LaRbO$_2$ [#194] / r2SCAN+rVV10 / atomic volume: 19.5 A^3/atom; vs lab value: LaRbO2 (R-3m): volume = 19.82 Å³/atom (diffraction)
BeCdS$_2$ [#122] / hybrid DFT (HSE06) / ΔE$_f$: -0.94 eV atom⁻¹
In$_{15}$AuO$_{24}$ [#5] / hybrid DFT (HSE06) / total magnetic moment per atom: 0.00 Bohr magnetons per atom
W$_4$LaB$_4$ [#86] / DFT (r2SCAN) / total magnetic moment per atom: 0.00 Bohr magnetons per atom
MoAl$_7$Ag$_8$F$_{32}$ [#2], (0 0 1) face / DFT (r2SCAN) / surface energy σ: 0.39 J m-2
BeAl2SnN4 [Pmc21] / HSEsol / atomic volume: 10.5 A^3/atom
Pt$_5$Ba [#191] / DFT (r2SCAN) / total magnetic moment per atom: 0.00 Bohr magnetons per atom
Ga$_2$MgI$_8$ [#12], (1 0 0) face / r2SCAN+rVV10 / surface energy σ: 0.14 J m-2
Bi$_3$Pt$_3$Ba$_8$ [#146] / r2SCAN+rVV10 / ΔE$_f$: -0.93 eV atom⁻¹
CdCuGeO$_4$ [#91] / r2SCANh / calculated smallest valence-to-conduction band separation at the same k-point: 2.15 eV / D$_{calc}$: 6.52 g/cm^3 / energy above the convex hull of competing phases: 52 meV/atom
alpha-germanium monotelluride [#160], (11-20) face / r2SCAN+rVV10 / surface energy σ: 0.47 J m-2
Pt$_3$NiW$_2$ [#12] / DFT (r2SCAN) / D$_{calc}$: 19.14 g/cm^3 / energy above the convex hull of competing phases: 126 meV/atom / cohesive energy per atom: 6.43 eV atom⁻¹ / DOS at E$_F$: 0.72 per eV per atom